compound, symmetry, case, functional, remark, result, observed
trigonal Cd₂AsCl, "P3m1, #156", -, CHGNet 0.3.0 (machine-learned potential), without LO-TO splitting, highest Γ-point phonon frequency 153 cm^-1, -
orthorhombic Si₃CGe₂, "Imm2, #44", (001) in-plane biaxial strain of +4.5%, PBEsol, -, cell length a 3.761 Å; b-axis length 11.43 Å; unit cell dimension c 4.962 Å; crystallographic density D_x 3.760 g/cm3; average nearest-neighbor distance 2.106 Å; smallest first-neighbour distance of carbon 1.920 Å, -
monoclinic HfPtPd₂Ge₂, "P2/m, #10", -, PBE, -, crystallographic density D_x 12.18 g/cm3; average nearest-neighbor distance 2.661 Å; cell length a 6.178 Å; b-axis length 4.064 Å; unit cell dimension c 8.462 Å; conventional unit cell angle β 110.1 degrees, -
monoclinic W₄Hf₃Si₅, "Cm, #8", (001) in-plane biaxial strain of -0.75%, PET-OMAD-S (machine-learned potential), -, mean atomic volume 16 Å³/atom, -
PbCdSnTe4, R3m, -, PBE, -, "near-Fermi-level density of states (DOS, window half-width ≈ 0.2 eV) 0.574 states/eV per atom", -
tetragonal RbKHgO₂, "I4mm, #107", "+2.4% strain along the [001] axis, no transverse cell relaxation", PBE0@PBE, -, calculated bandgap energy 4.2 eV, -
monoclinic zirconium titanate, "C2/m, #12", -, PBEsol, -, smallest first-neighbour distance of oxygen 1.753 Å; longest O–X distance (X = first-shell neighbor) 2.201 Å, -
rhombohedral HfTaVC₂, "R3m, #160", -, PET-OMat-S (machine-learned potential), -, mean atomic volume 13 Å³/atom, -
tetragonal RhNiAl₂, "P4/mmm, #123", external pressure of 6 GPa, MACE-MPA-0 (machine-learned potential), -, min. optical phonon freq. at Γ (imag. as negative) 144.4 cm^-1, -
γ-TiCu, -, -, PET-MAD-S 1.6 (machine-learned potential), -, E_f -0.2 eV/atom, formation enthalpy -22.25 kJ/mol (calorimetry)
orthorhombic Fe₂CoPt₃Ni₂, "Pmmm, #47", -, LAK, -, "near-Fermi-level density of states (DOS, window half-width ≈ 0.2 eV) 0.336 states/eV per atom; near-E_F spin polarization -21.74 %; maximum site-projected spin moment 3.367 μ_B", -
trigonal PtVCSn, "P3m1, #156", external pressure of 12 GPa, PBE, -, "near-Fermi-level density of states (DOS, window half-width ≈ 0.2 eV) 0.601 states/eV per atom", -
tiemannite (mercury selenide), -, (001) in-plane biaxial strain of +3%, Stillinger-Weber (force field), -, E_strained − E_unstrained 9.318 meV/atom; direction-averaged in-plane stress σ_ip (positive for tension) 1.730 GPa, -
trigonal GeSi₅C₆, "P31m, #157", (101̄0) in-plane biaxial strain of +0.5%, GFN1-xTB (tight binding), -, effective mass of electrons 0.52 m0, -
orthorhombic TaMoN₂, "Imm2, #44", -, LAK, doubtful: it includes the strain energy of another functional's geometry, E_f -0.8 eV/atom, -
indium phosphide, -, +2% uniaxial strain parallel to [111], HSE06, -, calculated bandgap energy 1.1 eV, "unstrained InP (zincblende, F-43m): band gap 1.42 eV (0 K)"
orthorhombic Al₃PAsSb, "Imm2, #44", -, MACE-MPA-0 (machine-learned potential), -, E_f -0.4 eV/atom, -
AuZnGa4, Pmn21, -, PET-OMat-S (machine-learned potential), without LO-TO splitting, highest Γ-point phonon frequency 186 cm^-1, -
TiAl2, Cmmm, -, LDA, -, "near-Fermi-level density of states (DOS, window half-width ≈ 0.2 eV) 0.427 states/eV per atom", -
orthorhombic HfVTi₂O₈, "Pmm2, #25", -, PBEsol+U, -, maximum site-projected spin moment 1.031 μ_B, -
tetragonal Mn₄FeNi₅, "P4/mmm, #123", -, PBE, -, magnetization M 2.1 μB per atom, -
rhombohedral Co₃Ag₃Sn₂, "R3m, #160", -, MACE-MPA-0 (machine-learned potential), without LO-TO splitting, highest Γ-point phonon frequency 216 cm^-1, -
monoclinic HfSn₃O₈, "Cm, #8", -, PET-OMat-S (machine-learned potential), -, mean atomic volume 15 Å³/atom, -
ZnTeO4, F-43m, -, BLYP, -, effective mass of electrons 0.28 m0, -